First-principles data

A15 AsV<sub>3</sub> / DFT-LDA / volume per atom 12.4 Å³/atom
CMo<sub>3</sub>N<sub>3</sub>Ti (P3m1, No. 156) / DFT (r2SCAN) / density of states within about 0.2 eV of the Fermi energy 0.307 states/eV per atom
silver iron oxide (AgFeO<sub>2</sub>) (R-3m, No. 166), +1.5% uniaxial strain along [1-100] / WC / density of states within about 0.2 eV of the Fermi energy 0.791 states/eV per atom / avg. Fermi velocity v<sub>F</sub> 1.220 10⁵ m/s / degree of spin polarisation around E<sub>F</sub> -90.94 % / largest local spin magnetic moment μ<sub>spin</sub> 0.989 μ_B
O<sub>5</sub>TaV (I4mm, No. 107) / DFT (PBEsol) / volume per atom 17.0 Å³/atom; vs expt.: O5TaV (Pnma): volume 16.19 Å³/atom (diffraction)
ordered Mg<sub>0.75</sub>Cd<sub>0.25</sub>O (Pm-3m, No. 221), -1% biaxial strain in the (110) plane / hybrid DFT (HSE06) / theoretical band gap 2.70 eV
H<sub>4</sub>K<sub>2</sub>Pd (I4/mmm, No. 139) / PET-OMAD-S (machine-learned potential) / enthalpy of formation -0.31 eV per atom
CaCu<sub>2</sub>Se<sub>4</sub>Sr (P4/mmm, No. 123), -1.5% biaxial strain in the (100) plane / DFT (PBE) / volume per atom 23.9 Å³/atom
MgZn2S2Se (P3m1), at 2 GPa / DFT-LDA / volume per atom 20.4 Å³/atom